Formula  Space group  Case  Method  Result  lab value
monoclinic intermetallic PdNi  C2/m  (1 0 0) face, thickness t = 4.3 Å  LDA  E_vac − EF 5.4 eV  -
TaTe4  P4/mcc  -  RPBE  ΔHf -0.2 eV atom⁻¹  -
trigonal cadmium mercury zinc selenide CdHgZnSe3  P3m1  (11-20) face, thickness t = 4.2 Å  PBEsol  theoretical band-gap energy 1.7 eV  -
chalcopyrite silver indium diselenide  I-42d  (1 1 0) face, thickness t = 10.7 Å  PBEsol+D3(BJ)-ATM  ionisation energy 5.6 eV  -
TiWTa4Al18  Cmmm  -  PBE  density of states N(E) averaged over approximately EF ± 0.4 eV 0.233 states/eV per atom; alloy formation enthalpy from the Fmmm parent compounds TiTa2Al9 and WTa2Al9 -6.012 meV/atom  -
hexagonal zinc telluride  P63mc  (10-10) face, thickness t = 14.8 Å  HSE06@PBE  E_vac − E_CBM 3.1 eV  ZnTe (cubic, F-43m): electron affinity = 3.53 eV (298 K)
orthorhombic zirconium titanate (ZrTiO4)  P21212  -  PBE  theoretical band-gap energy 2.7 eV  ZrTiO4 (alloy, Pbcn): band gap = 3.65 eV (diffuse reflectance at room temperature)
monoclinic sodium bismuth oxide Na3BiO4  P2/c  Hg_{Na} (site 3 of 3), 1 of 12 replaced  r²SCAN  substitution energy 3.1 eV  -
tetragonal intermetallic ScTaRuFe  P4mm  -  PBEsol  theoretical band-gap energy 0.0 eV  -
Bi4S3Te3  P-1  neutral Bi vacancy (site 1 of 2), 30-atom cell  PBEsol0  theoretical highest occupied to lowest unoccupied eigenvalue gap 1.121 eV; M_tot per cell 1 μ_B; largest single-site spin moment (m_max) 0.323 μ_B  -
B1 lead(II) selenide  -  (0 0 1) face, thickness t = 18.3 Å  PW91  E_vac − E_CBM 3.7 eV  PbSe (Fm-3m): electron affinity = 4.2 eV
intermetallic ThNi  -  thin (100)-oriented layer, t ≈ 14 Å, outermost Th atoms replaced with Hf  r²SCAN  density of states N(E) averaged over approximately EF ± 0.2 eV 0.921 states/eV per atom  -
trigonal lanthanum yttrium oxide (LaYO3)  P3m1  (11-20) face, thickness t = 7.6 Å  PET-OMat-S (machine-learned potential)  γ_surf 1.0 J/m^2  -
hexagonal rhenium carbide Re2C  P63/mmc  -  r2SCAN+D3(BJ)  density of states N(E) averaged over approximately EF ± 0.4 eV 0.246 states/eV per atom  -
intermetallic Cu2Al3  -  thin (010)-oriented layer, ~9 Å thick ({331} of the parent cubic lattice), outermost Al replaced by Mg  optB88-vdW  E_vac − EF 3.3 eV  -
zinc-blende germanium carbide  F-43m  -  CHGNet 0.3.0 (machine-learned potential)  speed of sound (longitudinal, polycrystalline) 6.421 km s⁻¹; shear sound speed (polycrystalline) 2.102 km s⁻¹; elastic Debye temperature θD 309.3 K  -